r²SCANh predicts that rhombohedral AlInO<sub>3</sub> (#161) has a calculated band gap of 4.0 eV. DFT (r2SCAN) predicts that a freestanding sheet of PtTe<sub>2</sub> has a calculated widest gap near the Fermi level of 0.933 eV and a calculated gap between filled and empty levels of 0.933 eV. DFT (PBEsol) predicts that the (010) surface of ZrTiSi2 (Pmc21) (15.5 Å film) has a density of states within about 0.2 eV of the Fermi level of 0.632 states/eV per atom. DFT (r2SCAN) gives Al3BiAsSb (P3m1) a lattice constant a of 4.294 Å and a lattice constant c of 10.53 Å. DFT (PBEsol) gives monoclinic CsK<sub>3</sub>Pb<sub>2</sub>O<sub>6</sub> (#6) a density of 5.383 g/cm³, a mean distance to the nearest neighbour of 2.297 Å, a lattice constant a of 6.321 Å, a lattice constant b of 6.009 Å, a lattice constant c of 6.658 Å and a β of the conventional cell of 111.9 °. DFT (r2SCAN) predicts that a (010)-oriented surface of orthorhombic PtPdSi<sub>2</sub> (#26) (18.0 Å film) (remark: doubtful: it includes the strain energy of another functional's geometry) has a surface energy of 2.1 J/m2. DFT (PBE) gives a freestanding sheet of monoclinic ZrSnN<sub>2</sub>Cl<sub>2</sub> (#12) (1 layer) an ionization potential of 7.1 eV. DFT (PBEsol) predicts that tetragonal Hf<sub>3</sub>ZrO<sub>8</sub> (#121) has a calculated widest gap near the Fermi level of 4.467 eV and a calculated gap between filled and empty levels of 4.467 eV. DFT (r2SCAN) predicts that an iridium dopant on a rhodium site (Ir<sub>Rh</sub>) in monoclinic Ru<sub>5</sub>Rh<sub>2</sub> (#12) (1 in 10) has a density of states within about 0.4 eV of the Fermi level of 1.021 states/eV per atom. PBE+D3(BJ) predicts that a freestanding sheet of gamma-InSe (1 layer) has an electron affinity of 4.4 eV. Experiment gives InSe (layered, R3m) an electron affinity of 4.45 eV (few layers). DFT (PBE) predicts that a (010)-oriented surface of monoclinic AgCuSnSe<sub>3</sub> (#8) (6.2 Å film) has an ionization potential of 5.0 eV. DFT (PBE) gives a (100)-oriented surface of tetragonal Nb<sub>3</sub>B<sub>2</sub> (#127) (12.3 Å film) a density of states within about 0.2 eV of the Fermi level of 0.503 states/eV per atom. DFT (PBEsol) gives a neutral Nb-on-Ti antisite (site 1 of 2) in HfNbTi2O8 (P1) (36-atom cell) a mean outward shift of the defect site's first shell of neighbours of 0.068 Å and a largest shift of a host atom of 0.362 Å. DFT (PBEsol) gives the (001) surface of Ga2Al2SiO8 (C2/m) (15.0 Å film) an ionization potential of 6.7 eV. PET-OMAD-S (machine-learned potential) predicts that orthorhombic TiPdSi<sub>2</sub> (#31) has a lowest optical phonon at the zone centre (negative if imaginary) of 96.80 cm⁻¹. PBE0@PBE gives a (100)-oriented surface of alpha-cristobalite-like CO<sub>2</sub> (#92) (4.0 Å film) an electron affinity of 2.1 eV. DFT-LDA gives a thin film exposing the (110) face of RuTi (about 9 Å thick, with Ir for the outermost Ru) a density of states within about 0.2 eV of the Fermi level of 0.544 states/eV per atom. MACE-MPA-0 (machine-learned potential) predicts that a (11-20)-oriented surface of wurtzite ZnSe (#186) (11.9 Å film) has a surface energy of 0.3 J/m2. In the lab, ZnSe (F-43m) shows a surface energy of 0.6 J/m² ((110) face, fracture energy, fracture experiments). DFT (r2SCAN) predicts that the (010) surface of AlGa2As3 (Cmc21) (3.5 Å film) has a surface energy of 0.5 J/m2. vdW-DF-C09 gives a phosphorus dopant on a sulfur site (P<sub>S</sub>) (site 1 of 2) in trigonal GeSSe (#156) (5.56% P) a density of states within about 0.4 eV of the Fermi level of 0.246 states/eV per atom. HSE06@PBE predicts that a (100)-oriented surface of orthorhombic AgLiS (#63) (9.0 Å film) has an electron affinity of 2.8 eV. PBE+D3 predicts that the (100) surface of Mg2SnSiN4 (I-4) (4.7 Å film) has a calculated smallest direct gap of 1.025 eV. DFT-LDA predicts that a fluorine dopant on an oxygen site (F<sub>O</sub>) (site 2 of 6) in monoclinic TiSiO<sub>4</sub> (#3) (1 in 24) has a calculated widest gap near the Fermi level of 3.849 eV and a calculated gap between filled and empty levels of 0.000 eV. DFT (PBEsol) gives tetragonal SnSi<sub>2</sub>Ge<sub>3</sub> (#119) a volume of 24 Å³/atom. LAK predicts that a neutral aluminum-on-gallium antisite (Al<sub>Ga</sub>) in tetragonal GaAl<sub>2</sub>As<sub>3</sub> (#119) (30-atom cell, from the pure elements) (remark: doubtful: it includes the strain energy of another functional's geometry) has a formation energy of -0.2 eV. vdW-DF predicts that a (11-20)-oriented surface of rhombohedral Al<sub>2</sub>NP (#160) (3.5 Å film) has a calculated band gap of 2.8 eV. r²SCAN+rVV10 gives HfMoSe3Te (P3m1) a lattice constant a of 3.512 Å and a lattice constant c of 13.44 Å. AM05 gives a (110)-oriented surface of tetragonal FeCo<sub>2</sub>Ni<sub>3</sub> (#99) (5.2 Å film) a magnetic moment of 1.4 μB/atom. r²SCAN+D3(BJ) gives hexagonal MoVS<sub>4</sub> (#187) a density of states within about 0.4 eV of the Fermi level of 0.156 states/eV per atom, a spin polarisation near the Fermi level of -36.30 % and a largest spin moment on one atom of 0.851 μB. DFT (PBE) predicts that orthorhombic Cd<sub>3</sub>F<sub>2</sub>Br<sub>2</sub>Cl<sub>2</sub> (#69) has an electron effective mass of 0.30 m_e. DFT (r2SCAN) predicts that triclinic SnSiGe<sub>2</sub>O<sub>8</sub> (#2) has a formation energy of -2.1 eV/atom. DFT-LDA gives GeSiO4 (C2221) a calculated smallest direct gap of 4.040 eV.